[r2SCAN] AgTiF6 [P-1]: density = 4.04 g/cm³, energy above competing phases = -6 meV/atom, cohesive energy = 4.37 eV/atom
[r2SCAN] orthorhombic CuYS2 [Pnma]: magnetic moment = 0.00 μB per atom
[HSE06] orthorhombic AuNaSe [Cmcm]: computed least direct gap = 2.89 eV
[HSEsol] orthorhombic ZrAg2SrSe4 [I222]: magnetic moment = 0.00 μB per atom
[r2SCAN] orthorhombic ReRbN2S [Pbcm]: bulk modulus = 16 GPa
[r²SCAN+U] monoclinic VCrF4 [P2_1/c]: computed band gap = 1.81 eV
[r2SCAN] α-CoSO4: magnetic moment = 0.00 μB per atom
[PBEsol, quasi-harmonic to first order] orthorhombic TaLaO4 [Cmc2_1]: mean linear thermal expansion at 300 K by PBEsol = 4.0 10⁻⁶/K, mean linear thermal expansion from 300 to 1000 K by PBEsol = 5.0 10⁻⁶/K, mean Grüneisen parameter at 300 K by PBEsol = 0.56; vs expt.: TaLaO4 (layered perovskite): linear thermal expansion coefficient = 5.33 10⁻⁶/K (dilatometry)
[PBE] tetragonal Mn3K4F12 [I4/mmm]: largest atomic moment = 3.61 μB, magnetisation = 0.00 T, lead of parallel spins over the best other order = -14 meV per magnetic atom
[r2SCAN] monoclinic MnSe [Cc]: volume = 25.5 Å³ per atom; vs expt.: MnSe (P63mc): volume = 24.70 Å³/atom (diffraction)
[r²SCAN+rVV10] tetragonal Pt2W3Ta11S2 [P4mm]: formation energy = -0.42 eV per atom
[r²SCAN+rVV10] Li2SiTeO6 [C2]: bulk modulus = 113 GPa